First-principles data

crystal	space group	case	functional	remark	result	measured
Cs6OTe2	Fm-3m	As substituting for Te, 25% As	r²SCAN	doubtful: the run may have ended in a false, metastable or unconverged electronic or spin state	a 11.52 Å; ⟨d⟩ from the doped site to its 12 NNs 4.060 Å; lattice volume change on a per-atom basis -1.365 %	-
stannite-type Cu2GeTe4Zn	-	germanium-site platinum, 1 in 4	r²SCAN	-	a 6.047 Å; unit-cell edge length c 11.80 Å; ⟨d⟩ from the doped site to its 4 NNs 2.585 Å; lattice volume change on a per-atom basis -0.905 %	-
Cd2SSe4Zn3	R3m, No. 160	neutral missing cadmium atom (next to 4 Se), 30-atom cell, from the pure elements	LDA	doubtful: it includes the strain energy of another functional's geometry	defect formation enthalpy ΔHf 3.13 eV	-
AuLaS2	Pc, No. 7	sulfur-site tellurium (next to 2 Au), 1 in 16	DD-r2SCANH	-	calculated largest gap near EF 2.920 eV; calculated highest occupied to lowest unoccupied eigenvalue gap 2.920 eV	-
MgNiSi	P4/nmm, No. 129	(100) facet, 9.6 Å film	HSE06	-	calculated E_gap 0.00 eV	-
triiron silicide	Fm-3m, No. 225	silicon-site platinum, 1 in 8	rev-vdW-DF2	doubtful: it includes the strain energy of another functional's geometry	ΔE_sub 1.90 eV	-
Cu3Au-type Cu3Pt	-	platinum-site bismuth, 1 in 8	PBEsol	-	density of states N(E) averaged over approximately EF ± 0.4 eV 0.337 states/eV per atom	-
LaFeSi2	Cmcm	-	r²SCAN	-	density of states N(E) averaged over approximately EF ± 0.2 eV 0.503 states/eV per atom	-
AlMnSi	I4mm, No. 107	-	HSE06	doubtful: it includes the strain energy of another functional's geometry	formation energy from the elements 0.08 eV atom⁻¹	-
potassium tantalum oxide	Pm-3m, No. 221	-	HSE06+BSE	-	Eb (lowest direct exciton) 0.442 eV; index of refraction n at a wavelength of 589 nm accounting for electron-hole attraction 2.339	refractive index 2.2256 (single crystal, at 633 nm, refractive index at 1539 nm)
CrCl2I	Cmcm	-	HSE06	not the ground state	calculated E_gap 1.82 eV	-
Cl6Cs2NaTi	Fm-3m, No. 225	(110) facet, 7.3 Å film	LDA	doubtful: it includes the strain energy of another functional's geometry	surface energy 0.33 J/m²	-
palladium difluoride	Pa-3, No. 205	palladium-site antimony, 1 in 8	PBEsol	-	ΔE_sub -2.92 eV	-
Ge4MoTi	F222, No. 22	(110) facet, 6.4 Å film	r2SCAN+SOC	doubtful	density of states N(E) averaged over approximately EF ± 0.2 eV 0.474 states/eV per atom	-
ordered Ba0.75Ca0.25Se	P4/mmm, No. 123	neutral missing barium atom (site 1 of 2), 32-atom cell, from the pure elements	SevenNet-l3i5 (machine-learned potential)	-	defect formation enthalpy ΔHf 4.51 eV	-
delta-Al3Pd2	-	aluminum-site tantalum (6-fold site), 1 in 27	PBEsol	-	density of states N(E) averaged over approximately EF ± 0.4 eV 0.260 states/eV per atom	-